DFT results

InAl3N4 (P3m1) by DFT-PBE -> volumetric mass density 4.391 g/cm³, ⟨d$_{NN}$⟩ 1.925 Å, unit-cell parameter a 3.229 Å, c-axis lattice parameter 10.55 Å, ⟨d⟩ from the In site to its 4 NNs 2.116 Å
monoclinic ordered Sn$_{0.625}$Ge$_{0.375}$ (Cm, #8), Cm atomic arrangement with 62% mixed pairs by DFT-r2SCAN -> volumetric mass density 5.544 g/cm³, ⟨d$_{NN}$⟩ 2.618 Å, unit-cell parameter a 16.38 Å, unit cell dimension b 4.396 Å, c-axis lattice parameter 7.621 Å, cell angle beta (conventional cell) 117.6 deg
cubic Fe$_{3}$Si (triiron silicide) (Pm$\bar{3}$m, #221) by DFT-PBE -> volumetric mass density 7.060 g/cm³, ⟨d$_{NN}$⟩ 2.534 Å, unit-cell parameter a 3.583 Å, ⟨d⟩ from the Fe site to its 12 NNs 2.534 Å; vs experiment: Fe3Si (D0_3, Fm-3m): density = 7.25 g/cm³ (from lattice parameters)
monoclinic Sn$_{5}$C$_{3}$ (Pm, #6), at 3 GPa by DFT-r2SCAN -> volumetric mass density 7.016 g/cm³, ⟨d$_{NN}$⟩ 2.152 Å, d$_{avg}$ (Sn site to first-shell neighbours) 2.769 Å
cubic Ge$_{2}$Ta$_{2}$O$_{7}$ (Fd$\bar{3}$m, #227) by DFT-PBE -> volumetric mass density 7.082 g/cm³, ⟨d$_{NN}$⟩ 2.066 Å, unit-cell parameter a 10.51 Å, ⟨d⟩ from the Ge site to its 2 NNs 2.276 Å
tetragonal Co$_{2}$CeKO$_{6}$ (P4/mmm, #123) by DFT-PBEsol -> volumetric mass density 6.197 g/cm³, ⟨d$_{NN}$⟩ 2.007 Å, unit-cell parameter a 5.416 Å, c-axis lattice parameter 3.591 Å, ⟨d⟩ from the Ce site to its 12 NNs 2.548 Å
Sc5Sn3 (P63/mcm) by DFT-PBE -> volumetric mass density 5.111 g/cm³, ⟨d$_{NN}$⟩ 2.935 Å, unit-cell parameter a 8.455 Å, c-axis lattice parameter 6.098 Å, ⟨d⟩ from the Sn site to its 11 NNs 3.155 Å; vs experiment: a = 8.35, c = 6.055 Å (diffraction)
hexagonal ScB$_{3}$N$_{4}$ (P$\bar{6}$m2, #187) by rVV10 -> volumetric mass density 2.427 g/cm³, ⟨d$_{NN}$⟩ 1.663 Å, unit-cell parameter a 2.881 Å, c-axis lattice parameter 12.70 Å, ⟨d⟩ from the Sc site to its 3 NNs 1.663 Å